When Co3Ag2Ru3 (space group P3m1) (same cell size and shape as Co3Ag2Cu3) is calculated with GGA-PBEsol (remark: doubtful; without LO-TO splitting), the highest optical phonon frequency at Γ is 320 cm⁻¹.
We ran BEEF-vdW on Pt3TeS5 (space group Cm) (under uniaxial strain of -3% in the [010] direction) and found that its calculated bandgap energy is 0.61 eV.
When RuW3O8 (space group Immm) is calculated with r²SCAN+D3(BJ), the density of states within about 0.4 eV of the Fermi energy is 0.405 states/eV per atom.
When Sb3AlAs4 (space group P3m1) is calculated with SCAN0 (remark: doubtful: it relaxed to a cell whose proportions differ from the given one's by over 8%), the cell volume per atom is 33.4 Å^3/atom.
We ran GW (G₀W₀@r²SCAN) on LiAgGa2S4 (space group I-42m) (+2.4% (001) biaxial strain, out-of-plane dimension fixed) and found that its calculated direct band gap is 2.698 eV.
When Cs2Al2P2S (space group C2/m) is calculated with r²SCAN, the lowest zone-centre optic mode frequency (negative when imaginary) is 51.18 cm⁻¹.
We ran GGA-PBEsol on Ta3W2Ti (space group P4/mmm) and found that its cell volume per atom is 16.7 Å^3/atom.
We ran PBEsol+D3(BJ) on Al6P3SbAs2 (space group Cm) and found that its calculated direct band gap is 1.075 eV.
We ran HSE on Na3O4F (space group I4/mmm) and found that its formation energy is -0.98 eV per atom.
We ran rVV10 on ordered Zr0.5Ti0.5Te3 (space group Pm) (remark: without LO-TO splitting) and found that its highest optical phonon frequency at Γ is 234 cm⁻¹.
We ran r²SCAN on TiPdGe (space group P-62m) (+1% uniaxial strain along [11-20]) and found that its cell volume per atom is 15.6 Å^3/atom. Experimentally, unstrained TiPdGe (P-62m) has a volume of 15.52 Å³/atom (293 K, diffraction).
We ran GGA-PBEsol on TaPt2 (space group Immm) (+2.4% shear strain between [100] and [010]) and found that its lowest zone-centre optic mode frequency (negative when imaginary) is 107.0 cm⁻¹.
We ran GGA-PBEsol on ordered Hg0.8Cd0.2Te (space group I-4m2) and found that its B_0 is 42 GPa.
When Y5AlN6 (space group Cmmm) is calculated with r²SCAN, the formation energy is -1.70 eV per atom.
We ran PET-OMat-S (machine-learned potential) on Hf2NiAg (space group Fm-3m) (remark: without LO-TO splitting) and found that its highest optical phonon frequency at Γ is 133 cm⁻¹.
When CdHgC4N4SeS3 (space group P1) is calculated with r²SCAN (remark: doubtful), the hole conductivity effective mass (directional harmonic mean) is 5.029 m_0.